First-principles data

Calculations on ZnMg₂O₃ (No. 187) ((0001) plane strained biaxially by -1%) with PET-OMAD-S (machine-learned potential) yield a total energy per atom referenced to zero strain of 1.824 meV atom⁻¹ and an average in-plane stress (σxx + σyy)/2 (tensile > 0) of -2.651 GPa.

Calculations on NiIrAs (No. 129) with LAK yield a theoretical band gap of 0.0 eV.

With CHGNet 0.3.0 (machine-learned potential), we obtain for Cd2AsCl (P3m1) (-3.6% biaxial strain in the (0001) plane, other dimensions held) (remark: without LO-TO splitting) a highest phonon wavenumber at q = 0 (without LO–TO splitting) of 143 cm-1.

Calculations on AuLiSb (No. 129) ((100) plane strained biaxially by -3%) with DFT (r2SCAN) (remark: doubtful) yield a total energy per atom referenced to zero strain of 11.03 meV atom⁻¹.

As measured, unstrained PbO (P4/nmm) has a volume of 19.64 Å³/atom (2 K, diffraction). With DFT (LDA), we obtain for PbO (No. 31) ((010) plane strained biaxially by +1.5%) (remark: doubtful) an average volume per atom of 18 A^3/atom.

Calculations on BiRbTe₂ (No. 194) with hybrid DFT (HSE06) yield a theoretical band gap of 1.5 eV.

In the lab, ZnS (phase not stated) shows a band gap of 3.54 eV (bulk). With LDA (VWN), we obtain for ZnS (No. 180) a theoretical band gap of 1.3 eV.

With DFT-PBEsol, we obtain for WTeO₆ (No. 123) a theoretical band gap of 0.5 eV.

Calculations on PbGe₃S₂Se₂ (No. 44) with DFT (LDA) (remark: doubtful: it includes the strain energy of another functional's geometry) yield a formation energy of -0.3 eV atom⁻¹.

With PET-MAD-S 1.6 (machine-learned potential), we obtain for Mo₂W₃N₅ (No. 187) a minimum optical phonon frequency ω_min at the Γ point (imaginary modes negative) of 49.10 cm-1.

Calculations on MoMnN₂ (No. 187) (under 6 GPa pressure) with HSEsol yield a magnetic moment per atom of 0.0 μB/atom.

Calculations on W2Mo5CrN8 (Pm) (-1% uniaxial strain along [010]) with DFT-PBE yield a D(E) averaged from about 0.4 eV below to about 0.4 eV above EF of 0.430 states/eV per atom.

With PBE+D3(BJ), we obtain for Cd₂HgTe₃ (No. 156) (remark: doubtful: it includes the strain energy of another functional's geometry) a formation energy of -0.3 eV atom⁻¹.

Calculations on ZrHf₃O₈ (No. 111) with DFT-PBEsol yield a formation energy of -3.6 eV atom⁻¹.

Calculations on Sn₃S₅Se (No. 156) with PBE0@PBE yield a theoretical band gap of 2.2 eV.

With DFT-PBE, we obtain for PtTi₄Si₃ (No. 6) (+3% uniaxial deformation along [001], cell otherwise fixed) a mean nearest-neighbour (NN) spacing of 2.521 Å, a shortest Pt–X distance (X in the first shell) of 2.439 Å and a maximum first-shell Pt–neighbour separation r_max of 2.865 Å.